How well do first-principles methods describe A15 Cr3Si?

Volume: calculated: MACE-MPA-0 (machine-learned potential) 11.39 Å³/atom; PBE0 14.53 Å³/atom; PET-OMAD-S (machine-learned potential) 11.13 Å³/atom; OFR2 11.07 Å³/atom; DFT (PBEsol) 11.13 Å³/atom; vdW-DF-cx 11.2 Å³/atom; vdW-DF3-opt2 11.29 Å³/atom; HSE06 hybrid DFT 11.01 Å³/atom; r2SCAN+rVV10 11.17 Å³/atom; HSEsol 10.78 Å³/atom; DFT (PBE) 11.49 Å³/atom; HISS 10.8 Å³/atom; rVV10 11.61 Å³/atom; DFT-LDA 10.87 Å³/atom | expt.: 11.81 Å³/atom (diffraction)
C11: calculated: PET-OMat-S (machine-learned potential) 436.2 GPa; LAK 273 GPa; BLYP 418 GPa; vdW-DF3-opt2 497 GPa; r2SCAN meta-GGA 384 GPa; DFT (PBEsol) 519 GPa; rVV10 485 GPa; optB86b-vdW 497 GPa; PET-OMAD-S (machine-learned potential) 480.4 GPa; DFT (PBE) 481 GPa; DFT-LDA 542 GPa; OFR2 527 GPa; revPBE+D3 544 GPa; revTPSS 536 GPa | expt.: 415.5 GPa (single crystal, ultrasonic wave speeds)
Poisson's ratio: calculated: DFT (PBEsol) 0.242; revTPSS 0.238; vdW-DF2 0.249; DFT-LDA 0.248; r2SCAN+D4 0.116; r2SCAN0 0.221; vdW-DF3-opt2 0.245; DFT (PBE) 0.239; B3LYP 0.219; r2SCAN meta-GGA 0.1; optB88-vdW 0.25; BEEF-vdW 0.239; PBE0 0.201; optB86b-vdW 0.245 | expt.: 0.286